First-principles data

Pb2SnS2Te in P-3m1 / r2SCAN (remark: doubtful) / hole mass (harmonic mean over directions) 0.106 m_e
Rh3In in Pm-3m, fixed Pt3In cell / SG4 / density of states within about 0.2 eV of the Fermi level 1.286 states/eV per atom / mean Fermi velocity 2.701 10⁵ m/s
AgSbO2 in C2/c / PBEsol / formation energy -0.8 eV per atom
HfAlS in P4/nmm / r2SCAN-L (remark: doubtful: it includes the strain energy of another functional's geometry) / formation energy -1.0 eV per atom
HfRuSn in F-43m / LDA / density of states within about 0.2 eV of the Fermi level 1.467 states/eV per atom / mean Fermi velocity 2.842 10⁵ m/s / shear modulus (Hill average) 29.92 GPa / Young's modulus (Hill average) 84.53 GPa / elastic constant C11 223.4 GPa / elastic constant C12 129.5 GPa
RhPCl2 in P3m1 / HSE06+D3(BJ) / calculated band gap 3.0 eV
MgSi2O5 in Cmcm / HSE06 / calculated smallest direct gap 6.806 eV
Ba2SrTl3S3Cl3 in Cm / rVV10 / bulk modulus 25 GPa
Pt3Se4Te2 in P3m1, -0.8% [11-20] uniaxial strain / HSEsol / density of states within about 0.2 eV of the Fermi level 0.214 states/eV per atom
K2AuBrCl3 in Amm2 / r2SCAN+SOC (remark: doubtful: a missing or small moment may come from starting with too little spin, or none) / density of states within about 0.4 eV of the Fermi level 0.333 states/eV per atom
HfH2SeS in C2/m / r2SCAN+D3(BJ)-ATM / formation energy -1.0 eV per atom
PbSb2O6 in C2/m / HSEsol / volume 15 Å³ per atom [observed: PbSb2O6 (P-31m): volume 14.54 Å³/atom (diffraction)]
HfZrNiS4 in Cm / r2SCAN (remark: doubtful: the gap is so narrow that the bands may be inverted) / mean electron effective mass 0.74 electron masses
ordered Mg0.75Cd0.25Te in P-43m, -0.5% [111] uniaxial strain / DD-r2SCANH / calculated band gap 3.2 eV [observed: Mg0.75Cd0.25Te (alloy, F-43m): band gap 2.8 eV (film)]
MgHg3SeTe3 in Cm / r2SCAN / mean distance from Hg to its 4 nearest neighbours 2.801 Å
ordered In0.5Ga0.5Bi in P-4m2, fixed InGaSb2 cell / LDA / density of states within about 0.2 eV of the Fermi level 0.064 states/eV per atom